Task: estimate the DFT-LDA result for L12 Ni3Mn in Pm-3m.
Answer: density of states within about 0.2 eV of the Fermi level 1.334 states/eV per atom, spin polarisation near the Fermi level 22.79 % and largest spin moment on one atom 2.795 μB
Experiment gives it an ordered moment of 3.5 μB (for Mn, neutron diffraction).

Task: estimate the PET-OMat-S (machine-learned potential) result for cubic LuLaCrGa6 in F-43m.
Answer: shear modulus (Hill average) 16.30 GPa, Young's modulus (Hill average) 45.70 GPa, elastic constant C11 163.4 GPa, elastic constant C12 34.63 GPa and elastic constant C44 3.09 GPa

Task: estimate the DFT (PBEsol) result for rhombohedral Fe2CoPd in R-3m.
Answer: mean Fermi velocity 2.611 10⁵ m/s and largest spin moment on one atom 2.676 μB

Task: estimate the SevenNet-l3i5 (machine-learned potential) result for tetragonal Hf2SnSiO8 in I-4m2 (remark: without LO-TO splitting).
Answer: highest zone-center phonon frequency 912 cm⁻¹

Task: estimate the DFT (PBEsol) result for monoclinic Ga7BN8 in Pm.
Answer: volume 10.5 Å³ per atom

Q: What does PBE0 give for triclinic Sc3Al2InN6 in P1 (P1 configuration)?
A: The calculated band gap is 3.35 eV.

Task: estimate the PET-OMat-S (machine-learned potential) result for orthorhombic Fe2PtNi9 in Cmmm (uniaxially strained by +1.6% along [100], zero transverse strain).
Answer: energy relative to the unstrained cell 2.900 meV/atom and uniaxial stress, positive in tension 4.953 GPa

Q: What does LDA (VWN) give for anti-CdI2-type Ag2O (under biaxial strain of +1.5% in the (0001) plane)?
A: The density of states within about 0.2 eV of the Fermi level is 0.594 states/eV per atom and the mean Fermi velocity is 3.983 10⁵ m/s.